formula & space group & case & method & remark & result & expt. \\
\hline
trigonal Al₆PAs₂Sb₃ & P3m1, No. 156 & Si dopant on a Sb site (site 3 of 3), 1 in 12 & PBE & doubtful: the moment doesn't fit the electron count, so bands are partly filled on this k-mesh & net spin moment of the cell 0.556 μB; largest spin moment on one atom 0.028 μB & - \\
A-Gd₂O₃ & - & (0001) surface, 17.5 Å film & HSE06+D3(BJ) & - & computed band gap 5.3 eV & bulk Gd2O3 (cubic, Ia-3): band gap 5.4 eV \\
B1 NbC & - & - & r2SCAN & - & volume 11 Å³/atom & volume 11.16 Å³/atom (diffraction) \\
Ta2W2CN3 & Cmm2 & neutral W-on-Ta antisite, 32-atom cell, from the pure elements & LDA & - & defect formation energy 1.7 eV & - \\
cubic Na-Th compound NaTh₃ & Pm3̄m, No. 221 & (111) surface, 8.6 Å film & r2SCAN & - & surface energy 0.9 J/m2 & - \\
hexagonal indium gallium aluminum oxide In₂GaAlO₆ & P6̄m2, No. 187 & neutral Al self-interstitial, 30-atom cell & PBE & - & largest shift of a host atom 2.040 Å & - \\
monoclinic Ti₃CN₂ & P2₁/m, No. 11 & neutral vacant C site, 24-atom cell & LDA & - & density of states within about 0.4 eV of the Fermi level 0.368 states/eV per atom & - \\
Hf2CN & R-3m & neutral C-on-N antisite, 28-atom cell, from the pure elements & PW91 & doubtful: it includes the strain energy of another functional's geometry & defect formation energy 1.9 eV & - \\
monoclinic titanium tin antimonide Ti₃Sn₂Sb₂ & C2/m, No. 12 & - & PBE & - & volume 23 Å³/atom & - \\
zincblende ZnSe & F4̄3m, No. 216 & neutral interstitial Li, 32-atom cell, Se-rich & PBE & - & defect formation energy 0.4 eV & - \\
BaSrZrTiO6 & Pm & - & PBE & doubtful: the cell and its end members may not have kept one structure & energy of mixing from BaSrTi2O6 and BaSrZr2O6 in the Amm2 structure 14.18 meV/atom & - \\
zincblende AlSb & - & P dopant on a Sb site, 1 in 16 & MACE-MPA-0+D3(BJ) (machine-learned potential) & - & substitution energy -0.6 eV & - \\
monoclinic Cd₂Hg₈S₈TeSe & Pm, No. 6 & - & PBE+D3(BJ) & doubtful: it includes the strain energy of another functional's geometry & energy of formation -0.3 eV/atom & - \\
monoclinic AlNbO₄ & - & (001) surface, 6.2 Å film & PBEsol & - & ionization energy 6.9 eV & - \\
tetragonal hafnium zirconium carbide HfZrC₂ & P4/mmm, No. 123 & - & PET-OMAD-S (machine-learned potential) & - & volume 12 Å³/atom & - \\
Zn2NCl & R3m & - & PBE+D3(BJ) & - & lowest optical phonon at the zone centre (negative if imaginary) 69.52 cm⁻¹ & - \\
cubic barium europium oxide Ba₃EuO₄ & Pm3̄m, No. 221 & - & PBE & - & bulk modulus 73 GPa & - \\
SnGeSe2 & Pmc21 & sheet, 3 layers & SCAN & doubtful & ionization energy 5.0 eV & - \\
rhombohedral Cs₂ClBr & R3̄m, No. 166 & (101̄0) surface, 5.9 Å film & HSE06@PBE & - & computed band gap 5.0 eV & - \\
half-Heusler TiNiSi & - & (110) surface, 3.9 Å film & PBE & - & mean distance to the nearest neighbour 2.286 Å; distance between the film's outermost nuclei 1.965 Å; shortest distance between two atoms 2.236 Å & - \\
monoclinic Co-Ni-Cu compound Co₅NiCu₂ & P2/m, No. 10 & - & PET-OMat-S (machine-learned potential) & - & energy of formation 0.1 eV/atom & - \\
Al8Te2Se3S3 & Cm & sheet, 2 layers & SCAN & doubtful & electron affinity 3.8 eV & - \\
orthorhombic zirconium titanium nitride ZrTi₂N₃ & Immm, No. 71 & - & PBE & - & elastic Debye temperature 779.3 K & - \\
monoclinic Mg₂CdZnTeSO₂ & Pm, No. 6 & - & r2SCAN & - & mean distance from S to its 4 nearest neighbours 2.517 Å; mean distance from Te to its 4 nearest neighbours 2.673 Å & - \\